DFT results

Crystal; Symmetry; Case; Theory; Remark; Result; experiment
gold(I) bromide; -; iodine-on-bromine substitution in a sheet, 1 in 18; LDA; doubtful; IP 5.20 eV; -
(10-10) hexagonal cadmium selenide surface; -; 3.7 Å film; HSEsol; -; electron affinity 3.43 eV; CdSe (hexagonal, P63mc): electron affinity = 4.95 eV
double perovskite MgLa2TiO6; -; -; PBE; -; E_form -3.29 eV/atom; -
CsRbHfF6; No. 156; -; PBE; -; atomic volume 19.7 Å³ per atom; -
In2AlGa3N6; No. 1; -; SevenNet-0 (machine-learned potential); -; atomic volume 12.8 Å³ per atom; -
(10-10) wurtzite magnesium oxide surface; No. 186; 8.6 Å film; HSE06@PBE; -; electron affinity 2.40 eV; MgO (rocksalt, Fm-3m): electron affinity = 0.85 eV (300 K)
(11-20) ordered Cd0.5Zn0.5Te surface; No. 156; 6.8 Å film; HSEsol; -; IP 6.05 eV; -
nickel monosilicide; No. 59; -; r²SCAN; -; atomic volume 11.3 Å³ per atom; NiSi (Pnma): volume = 12.15 Å³/atom (diffraction)
ordered Hf0.5Zr0.5O2; No. 59; neutral hafnium on the zirconium site, 48-atom cell; HSE06; -; "calculated maximum gap around the Fermi energy 5.877 eV; calculated energy of the lowest unoccupied state relative to the highest occupied state 5.877 eV"; -
(110) antifluorite sodium telluride surface; -; 10.4 Å film; LDA; -; IP 4.87 eV; -
HfSiO4; F-43m; neutral O vacancy, 24-atom cell; HSE06@PBE; -; "calculated maximum gap around the Fermi energy 4.663 eV; calculated energy of the lowest unoccupied state relative to the highest occupied state 4.663 eV"; undoped HfSiO4 (amorphous): band gap = 6.0 eV
AlIn3Sb2Bi2; Fmm2; sheet, 2 layers; PBE+D3(BJ); doubtful; workfunction 4.11 eV; -
Cr2Ti2HfZrN6; No. 5; -; PBE; -; "mass density 7.471 g/cm^3; average nearest-neighbor distance 2.111 Å; a-axis lattice constant 5.352 Å; b 9.133 Å; c lattice constant 5.352 Å; interaxial angle β in the conventional cell 109.9 degrees"; -
In2AlP2As; No. 156; neutral vacancy on the indium sublattice (next to 1 As and 3 P), 24-atom cell; r²SCAN; doubtful; "cell spin magnetic moment 0.445 μ_B; maximum atom-resolved spin moment 0.047 μ_B"; -
HfO2; Pbca; (001) surface, 15.3 Å film; HSE06@PBE; -; calculated electronic band gap 5.43 eV; bulk HfO2 (P21/c): band gap = 5.9 eV
(001) Al4SiO8 surface; No. 12; 14.8 Å film; LDA; doubtful: it includes the strain energy of another functional's geometry; E_surf 2.43 J m-2; -
W3Mo2; C2/m; (100) surface, 12.8 Å film; LDA; -; E_surf 3.80 J m-2; -
RuNi; C2/m; -; PBEsol; -; "DOS near EF (about ±0.2 eV) 1.119 states/eV per atom; mean magnitude of the group velocity on the Fermi surface 3.381 10⁵ m/s"; -
GaTe; -; neutral Ga vacancy in a sheet, under +2.4% of biaxial strain in its plane, 36-atom cell; PBE; -; "calculated maximum gap around the Fermi energy 0.698 eV; calculated energy of the lowest unoccupied state relative to the highest occupied state 0.000 eV"; -
Ti4NbReIr2; R-3m; neutral Ti vacancy (14-fold site), 32-atom cell, from the pure elements; PET-MAD-S 1.6 (machine-learned potential); -; formation enthalpy 0.76 eV; -
AgCuIn4; -; (100)-oriented film, about 10 Å thick, with Sn for the outermost In; WC; -; DOS near EF (about ±0.2 eV) 0.483 states/eV per atom; -
LaAg2In; No. 225; -; PET-MAD-S 1.6 (machine-learned potential); -; atomic volume 23.3 Å³ per atom; volume = 22.90 Å³/atom (diffraction)
Ba2ScTaO6; No. 123; neutral vacancy on the oxygen sublattice (next to 2 Sc), 30-atom cell; vdW-DF-C09; doubtful: the moment doesn't fit the electron count, so bands are partly filled on this k-mesh; "cell spin magnetic moment 1.032 μ_B; maximum atom-resolved spin moment 0.210 μ_B"; -
LiAg2In2; No. 166; -; PET-MAD-S 1.6 (machine-learned potential); -; "c11 75.46 GPa; c12 52.73 GPa; c13 33.25 GPa; c33 102.6 GPa; c44 11.20 GPa; highest Γ-point phonon frequency of the simulation cell 278.2 cm⁻¹"; -
TiGaSb; Fdd2; (100) surface, 6.6 Å film; rev-vdW-DF2; -; DOS near EF (about ±0.2 eV) 0.873 states/eV per atom; -
(100) chalcostibite copper antimony disulfide surface; -; 15.0 Å film; HSE06; -; calculated minimum direct band gap 1.281 eV; bulk CuSbS2 (orthorhombic chalcostibite, Pnma): smallest direct gap = 1.41 eV (powder, UV-VIS-NIR diffuse reflectance)
GaAl5P2As4; Cm; -; PBE; doubtful; electron effective mass m* 0.33 m₀; -
K2GeAs2; C2/c; Sn substituting for As, 1 in 12; LDA; -; "cell spin magnetic moment 1 μ_B; maximum atom-resolved spin moment 0.163 μ_B"; -
GeBi2Sb2Te7; No. 156; neutral vacancy on the bismuth sublattice (site 1 of 2), 48-atom cell; HSE06; doubtful: the moment doesn't fit the electron count, so bands are partly filled on this k-mesh; "calculated maximum gap around the Fermi energy 0.482 eV; calculated energy of the lowest unoccupied state relative to the highest occupied state 0.000 eV; cell spin magnetic moment 0.503 μ_B; maximum atom-resolved spin moment 0.034 μ_B"; -
(100) Re2Ni4GaAl surface; No. 12; 7.1 Å film; r²SCAN; -; calculated electronic band gap 0.00 eV; -
GaAlO3; R-3; (11-20) surface, 7.4 Å film; PBEsol; -; electron affinity 4.94 eV; -
(110) cubic gallium phosphide surface; -; 15.4 Å film; PET-OMat-S (machine-learned potential); -; E_surf 0.75 J m-2; surface energy = 0.94 J/m² ((110) face, fracture energy, fracture experiments)